Simulation summary

We ran GGA-PBEsol on NbTaCN [P31m] and found that its formation energy is -0.78 eV/atom.
We ran r²SCAN on gamma-Si3N4 [Fd-3m] (remark: without LO-TO splitting) and found that its highest zone-center phonon is 981 cm-1. In the lab, Si3N4 (beta, P63/m) shows a highest zone-centre phonon of 1045 cm⁻¹ (ceramic, 300 K, micro-Raman).
When AgRuAu2 [I-4m2] is calculated with r²SCAN+SOC, the magnetic moment is 0.55 μB/atom.
When NaTe [R3m, rhombohedral] is calculated with GGA-PBEsol, the volume is 31.4 Å³/atom.